DFT results

ZnGa2 (P4/mmm) was studied in PBE, where its wavenumber of the lowest-lying optical phonon at the Brillouin zone centre (negative if imaginary) equals 44.45 cm⁻¹.
Within MACE-MPA-0 (machine-learned potential), Sn6Ge3Si (R3m) (+0.8% biaxial strain in the (0001) plane) is found to have an average volume per atom of 30.4 Å3/atom.
SiC4 (R3m) (-2% (0001) biaxial strain) was studied in PBE, where its average volume per atom equals 7.3 Å3/atom.
Within PBE+U, Cd2MnOF4 (Cmcm) is found to have a lattice parameter along the a axis of 4.347 angstrom, a lattice parameter b of 11.32 angstrom and a lattice constant c of 10.84 angstrom.
Within PBEsol, O2-type LiCoO2 (remark: doubtful) is found to have a static k value of 15.7.
Within PW91, Ti4Nb2C3N3 (Pm) (+1.6% biaxial strain in the (001) plane) is found to have a mean density of states in a window of roughly ±0.4 eV centred on E_F of 0.345 states/eV per atom.
Al3As2Sb (Cm) was studied in PET-OMAD-S (machine-learned potential), where its modulus of rigidity (Hill average) equals 33.00 GPa and its aggregate Young's modulus Y (VRH) equals 83.69 GPa.
Within revPBE, NbP (I4_1md) (remark: without LO-TO splitting) is found to have a highest optical phonon frequency at Γ of 378 cm⁻¹. When it is measured, the highest zone-centre phonon is 391 cm⁻¹ (single crystal, Raman at room temperature).
Within r2SCAN+D3(BJ), RbTlBi2O4 (C2) (uniaxial ε_[100] = +2%, ε_⊥ = 0) is found to have a calculated bandgap energy of 2.45 eV.
Within r²SCAN, ordered Sc0.8In0.2N (R-3m) (-0.75% [11-20] uniaxial strain) (remark: doubtful) is found to have a conduction-band effective mass of 0.41 m_0.
Within PBEsol, BaHfGe2Cl (Cc) (uniaxial ε_[100] = +2.4%, ε_⊥ = 0) is found to have a calculated bandgap energy of 0.00 eV.
A sheet of VS2 (+1.5% uniaxial strain in its plane, at right angles to a shortest lattice vector) was studied in LDA, where its nearest-neighbor distance averaged over all atoms equals 2.310 angstrom, its height difference Δz between the highest and lowest atoms equals 2.918 angstrom, its shortest bond length from S to its first coordination sphere equals 2.310 angstrom, its longest S bond length in the first coordination shell equals 2.320 angstrom and its in-plane transverse strain equals -0.183 %.
Within GW (G0W0 from PBE), ordered Mg0.5Zn0.5O (R3m) is found to have a calculated bandgap energy of 3.43 eV. In the lab, Mg0.5Zn0.5O (alloy) shows a band gap of 4.5 eV (film).
ZnS (P63mc) (started as P63mc (form 1)) was studied in LDA, where its calculated bandgap energy equals 1.91 eV. As measured, ZnS (β, F-43m) has a band gap of 3.6 eV (0 K).
Al2TeO6 (Cmmm) was studied in r²SCAN (remark: doubtful: it includes the strain energy of another functional's geometry), where its relative energy vs. P42/mnm ordering equals 88.77 meV per atom.
KAlTe2 (I4/mcm) (+2% (001) biaxial strain) was studied in GW (G0W0 from PBE), where its calculated bandgap energy equals 2.79 eV.
Within PBE, a two-dimensional structure of ordered Sn0.5Ge0.5O (remark: doubtful) is found to have an ionization energy of 5.62 eV.
HfMnZn (Ama2) was studied in RPBE, where its magnetization M equals 0.66 μB per atom.
TiSiO4 (F-43m) was studied in PBE, where its relative permittivity ε_r (electronic contribution, averaged over directions) equals 2.582, its direction-averaged n(0) equals 1.607 and its refractive index difference n_e − n_o equals 0.000.
Within PW91, Pt3Zn3AlIn (Amm2) (remark: doubtful: it includes the strain energy of another functional's geometry) is found to have an E_f of -0.48 eV atom⁻¹.
Within PBE, CSi2 (Cm) is found to have a mean density of states in a window of roughly ±0.4 eV centred on E_F of 0.143 states/eV per atom.
PdPTe (Cm) (-2% [100] uniaxial strain) was studied in MACE-MPA-0 (machine-learned potential) (remark: doubtful: it relaxed to a cell whose proportions differ from the given one's by over 8%), where its average volume per atom equals 19.9 Å3/atom.
rock-salt LaS (Fm-3m) was studied in PET-OMAD-S (machine-learned potential), where its bulk modulus equals 102 GPa. Experiment gives it a bulk modulus of 89 GPa.
Within PBEsol, YAgOSe (R3m) (using the YAgOTe cell parameters) (remark: doubtful) is found to have a mean density of states in a window of roughly ±0.2 eV centred on E_F of 0.020 states/eV per atom.